First-principles data

Sc2ZnPb(110) (No. 123), d_slab = 9.8 Å; LDA (remark: doubtful: it includes the strain energy of another functional's geometry); E_surf: 1.21 J m⁻²
HfTiN2(110) (No. 123), d_slab = 8.8 Å; BLYP; work function: 2.09 eV
PtCoOSe(11-20) (No. 160), d_slab = 7.7 Å; PBE; calculated band gap: 0.00 eV
lithium iron arsenide (No. 129); PBEsol (remark: doubtful); calculated band gap: 0.00 eV
MgCdHgSe3 (No. 156); PBEsol; calculated largest spacing between adjacent energy levels near the Fermi level: 0.206 eV; calculated E_gap (HOMO-LUMO): 0.206 eV
potassium lutetium sulfide(11-20) (No. 166), d_slab = 8.0 Å; PBEsol; calculated band gap: 2.57 eV [measured: KLuS2 (R-3m): optical gap = 4.03 eV (at room temperature, by photoluminescence excitation, on Eu-doped single-crystalline platelets)]
SnSSe (No. 164), neutral Se(S) center, supercell of 24 atoms; PBE+D3(BJ); average outward displacement of the defect's nearest neighbors: 0.021 Å; maximum atomic displacement in the host lattice: 0.034 Å
CSi3 (No. 6), Al(Si) center (site 9 of 9), substituted fraction x = 1/18; r2SCAN (remark: doubtful: it includes the strain energy of another functional's geometry); substitution energy: -0.91 eV
CuPt-ordered InGaSb2(11-20), d_slab = 4.5 Å; PBE+D4; ionization potential: 4.75 eV
hcp elemental silver(0001), d_slab = 19.1 Å; PBE; D(E) averaged from about 0.2 eV below to about 0.2 eV above EF: 0.296 states/eV per atom
CdZn5Te6 (P1), neutral Te vacancy (site 5 of 6), 24-atom cell, from the pure elements; r²SCAN+SOC (remark: doubtful: it includes the strain energy of another functional's geometry); formation energy E_f: 2.98 eV
IrCu (No. 187); PBEsol; Debye characteristic temperature from elastic data: 344.3 K
Mg4Ge2SnSiN8 (No. 1); PBEsol; calculated band gap: 2.41 eV
CeHfO4 (C2/c), neutral Ce-on-Hf antisite, 24-atom cell; HSEsol (remark: doubtful: the step to a band edge, which was taken from another method's bands, may not hold here); calculated largest spacing between adjacent energy levels near the Fermi level: 3.686 eV; calculated E_gap (HOMO-LUMO): 3.686 eV
MnCoBi2Sb2 (No. 6); PBEsol (remark: doubtful: it includes the strain energy of another functional's geometry); mixing enthalpy with respect to P2/m MnCoSb4 and P2/m MnCoBi4: 4.154 meV atom⁻¹
niobium diselenide (No. 166); PBE+D3(BJ); length of lattice vector a: 3.411 Å; unit cell dimension c: 18.94 Å; calculated density: 6.549 g/cc; ⟨dNN⟩: 2.594 Å; mean spacing of neighbouring layers: 6.314 Å [measured: NbSe2 (P63/mmc): density = 6.3 g/cm³]